Calculated properties

Task: estimate the r2SCAN+U+rVV10 result for the yttrium vanadium iodide YVI5 [P2/c, #13] (remark: the magnetic order is undecided).
Answer: largest atomic moment 2.71 μB, magnetisation 0.13 T and lead of parallel spins over the best other order 0.0 meV per magnetic atom

Q: What does r²SCAN give for the Ni-Pd-Cu compound Ni4Pd4Cu [I4/mmm, #139]?
A: The largest atomic moment is 0.90 μB, the magnetisation is 0.43 T, the size of the spin polarisation at Fermi level is 77 % and the lead of parallel spins over the best other order is 37 meV per magnetic atom.

Q: What does r²SCAN give for Ba3Mn2Sc2Si2O5 [I4/mmm, #139] (remark: the magnetic order is undecided)?
A: The largest atomic moment is 3.37 μB, the magnetisation is 0.30 T, the size of the spin polarisation at Fermi level is 26 % and the lead of parallel spins over the best other order is 0.0 meV per magnetic atom.

Q: What does r²SCAN give for GeMo2N4 [Pc]?
A: The largest atomic moment is 0.92 μB, the magnetisation is 0.00 T, the size of the spin polarisation at Fermi level is 0.00 % and the lead of parallel spins over the best other order is -175 meV per magnetic atom.

Task: estimate the r2SCAN+U result for YFeInO4 [Cm].
Answer: largest atomic moment 3.38 μB, magnetisation 0.00 T and lead of parallel spins over the best other order -35 meV per magnetic atom

Task: estimate the r²SCAN result for the iron palladium arsenide FePdAs [I-4m2, #119].
Answer: largest atomic moment 2.98 μB, magnetisation 0.00 T, size of the spin polarisation at Fermi level 0.00 % and lead of parallel spins over the best other order -252.9 meV per magnetic atom

Task: estimate the r2SCAN+U result for the sodium iron molybdenum oxide Na2FeMoO4 [P2/m, #10].
Answer: largest atomic moment 4.00 μB, magnetisation 0.00 T and lead of parallel spins over the best other order -98 meV per magnetic atom

Q: What does r2SCAN+U give for the silver chromium vanadium oxide AgCrVO4 [P2_1/m, #11] (remark: the magnetic order is undecided)?
A: The largest atomic moment is 2.36 μB, the magnetisation is 0.00 T, the size of the spin polarisation at Fermi level is 0.00 % and the lead of parallel spins over the best other order is -4 meV per magnetic atom.

Q: What does r²SCAN give for the cobalt zirconium tantalum nitride CoZr2Ta2N6 [Pmmn, #59]?
A: The largest atomic moment is 1.83 μB, the magnetisation is 0.00 T, the size of the spin polarisation at Fermi level is 0.00 % and the lead of parallel spins over the best other order is -15 meV per magnetic atom.

Task: estimate the r²SCAN result for the Ba-V-Rh compound BaV3Rh5 [C2/m, #12].
Answer: largest atomic moment 1.19 μB, magnetisation 0.00 T and size of the spin polarisation at Fermi level 0.00 %

Task: estimate the r²SCAN result for NiMoO3 [Cmcm].
Answer: largest atomic moment 1.59 μB, magnetisation 0.00 T and lead of parallel spins over the best other order -80 meV per magnetic atom

Q: What does r²SCAN give for the La-Hf-Fe compound LaHfFe2 [P2/m, #10]?
A: The largest atomic moment is 2.59 μB, the magnetisation is 0.54 T, the size of the spin polarisation at Fermi level is 18 % and the lead of parallel spins over the best other order is 16 meV per magnetic atom.

Q: What does r²SCAN give for the zirconium cobalt carbide Zr3CoC [Cmcm, #63] (remark: the magnetic order is undecided)?
A: The largest atomic moment is 1.10 μB, the magnetisation is 0.00 T, the size of the spin polarisation at Fermi level is 0.00 % and the lead of parallel spins over the best other order is -2 meV per magnetic atom.

Q: What does r2SCAN+rVV10 give for the titanium molybdenum telluride TiMo2Te4 [C2/m, #12]?
A: The largest atomic moment is 1.25 μB, the magnetisation is 0.00 T, the size of the spin polarisation at Fermi level is 0.00 % and the lead of parallel spins over the best other order is -38 meV per magnetic atom.

Task: estimate the r2SCAN+rVV10 result for the titanium ruthenium phosphide TiRu2P3 [Pmn2_1, #31] (remark: the magnetic order is undecided).
Answer: largest atomic moment 0.14 μB, magnetisation 0.03 T, size of the spin polarisation at Fermi level 0.00 % and lead of parallel spins over the best other order 1 meV per magnetic atom

Task: estimate the r²SCAN result for the calcium manganese aluminum silicide Ca2MnAlSi2 [P-3m1, #164].
Answer: largest atomic moment 3.79 μB, magnetisation 0.00 T, size of the spin polarisation at Fermi level 0.00 % and lead of parallel spins over the best other order -79 meV per magnetic atom

Q: What does LDA give for the Co-Pd-Ga compound CoPd7Ga4 [Pm, #6] (remark: the magnetic order is undecided)?
A: The largest atomic moment is 0.53 μB, the magnetisation is 0.00 T, the size of the spin polarisation at Fermi level is 0.00 % and the lead of parallel spins over the best other order is -2 meV per magnetic atom.

Task: estimate the r²SCAN result for the iron indium oxide FeInO3 [Pna2_1, #33].
Answer: largest atomic moment 3.68 μB and lead of parallel spins over the best other order -189.8 meV per magnetic atom

Task: estimate the r2SCAN+U+rVV10 result for the lanthanum bismuth nickel oxide La2BiNiO6 [P-1, #2].
Answer: largest atomic moment 1.66 μB, magnetisation 0.00 T and lead of parallel spins over the best other order -51.1 meV per magnetic atom

Q: What does r2SCAN+rVV10 give for the magnesium chromium sulfide Mg2Cr2S5 [P2/m, #10] (remark: the magnetic order is undecided)?
A: The largest atomic moment is 2.80 μB, the magnetisation is 0.43 T and the lead of parallel spins over the best other order is 0.0 meV per magnetic atom.

Task: estimate the r2SCAN+rVV10 result for AgRuO(PO4) [Pmc21].
Answer: largest atomic moment 0.37 μB, magnetisation 0.00 T and lead of parallel spins over the best other order -23 meV per magnetic atom

Q: What does r²SCAN give for the Fe-Co-Ga compound FeCoGa2 [P4/mmm, #123]?
A: The largest atomic moment is 2.29 μB, the magnetisation is 0.00 T and the size of the spin polarisation at Fermi level is 0.00 %.

Q: What does r²SCAN give for Y3N [R-3]?
A: The largest atomic moment is 0.17 μB, the magnetisation is 0.00 T, the size of the spin polarisation at Fermi level is 0.00 % and the lead of parallel spins over the best other order is -22 meV per magnetic atom.

Q: What does r2SCAN+rVV10 give for the lanthanum zinc nickel sulfide La2ZnNiS6 [P-1, #2]?
A: The largest atomic moment is 1.35 μB, the magnetisation is 0.00 T and the lead of parallel spins over the best other order is -81 meV per magnetic atom.

Task: estimate the r²SCAN result for the chromium zinc boride Cr3ZnB [Cmcm, #63] (remark: the magnetic order is undecided).
Answer: largest atomic moment 2.82 μB, magnetisation 0.00 T and size of the spin polarisation at Fermi level 0.00 %

Task: estimate the r2SCAN+rVV10 result for Cr2NbN2 [C2/m].
Answer: largest atomic moment 2.00 μB, magnetisation 0.00 T, size of the spin polarisation at Fermi level 0.00 % and lead of parallel spins over the best other order -140.2 meV per magnetic atom

Task: estimate the r²SCAN result for the barium copper oxide Ba4CuO4 [R-3m, #166] (remark: the magnetic order is undecided).
Answer: largest atomic moment 0.04 μB, magnetisation 0.05 T and size of the spin polarisation at Fermi level 74 %

Q: What does r²SCAN give for Ag4CdFe2SnO8 [C2/m, #12]?
A: The largest atomic moment is 3.92 μB, the magnetisation is 0.00 T and the lead of parallel spins over the best other order is -48 meV per magnetic atom.

Task: estimate the r2SCAN+U result for CoFe2In3GaO10 [R3m, #160].
Answer: largest atomic moment 3.83 μB, magnetisation 0.00 T and lead of parallel spins over the best other order -138 meV per magnetic atom

Q: What does r2SCAN+U give for NaLi2Ni(CO3)(PO4) [P2_1, #4]?
A: The largest atomic moment is 1.71 μB, the magnetisation is 0.00 T and the lead of parallel spins over the best other order is -4 meV per magnetic atom.

Q: What does r²SCAN give for the Ti-Mn-Al compound TiMn4Al3 [R-3m, #166]?
A: The largest atomic moment is 3.37 μB, the magnetisation is 1.14 T and the size of the spin polarisation at Fermi level is 10 %.

Task: estimate the revTPSS result for the manganese boride MnB2 [P6/mmm, #191].
Answer: largest atomic moment 2.22 μB, magnetisation 0.00 T, size of the spin polarisation at Fermi level 0.00 % and lead of parallel spins over the best other order -48 meV per magnetic atom
When it is measured, the ordered moment is 2.6 μB (powder, for Mn, neutron diffraction) and the saturation moment per atom is 0.19 μB (per Mn atom, corrected for Mn3B4 impurity).